PBEsol run on monoclinic SnSi₄Ge₅ in Cm, +1.6% strain applied along the [001] axis finished: volume = 22.9 Å³ per atom
PET-OMat-S (machine-learned potential) run on Sc5In2N7 in I4/mmm finished: volume = 12.0 Å³ per atom
Tersoff (force field) run on 14H-silicon carbide in P3m1, ε_biax = +0.8% in the (0001) plane finished: volume = 10.2 Å³ per atom [measured: unstrained SiC (P3m1): volume 10.35 Å³/atom (diffraction)]
r2SCAN run on Ag3SnP7 in P21/m finished: volume = 20.0 Å³ per atom [measured: volume 19.82 Å³/atom (diffraction)]
PBEsol run on monoclinic LuYF₆ in P2/m finished: volume = 14.1 Å³ per atom
PBE run on L10 GaTi finished: volume = 15.7 Å³ per atom
PET-OMat-S (machine-learned potential) run on Re3MoO12 in I4mm, at 6 GPa finished: volume = 13.3 Å³ per atom
r2SCAN run on wurtzite aluminum arsenide finished: volume = 22.9 Å³ per atom [measured: AlAs (F-43m): volume 22.67 Å³/atom (diffraction)]
PET-OMat-S (machine-learned potential) run on monoclinic Na₄SiGeO₆ in Cm, under 3 GPa pressure finished: volume = 13.2 Å³ per atom
LDA run on monoclinic IrMoGe₂ in P2₁ finished: volume = 14.7 Å³ per atom
PET-OMAD-S (machine-learned potential) run on Ti3ZrNb2N6 in P3m1, at 12 GPa finished: volume = 9.7 Å³ per atom
PET-OMat-S (machine-learned potential) run on orthorhombic AlGaN₂ in Pmn2₁ finished: volume = 11.2 Å³ per atom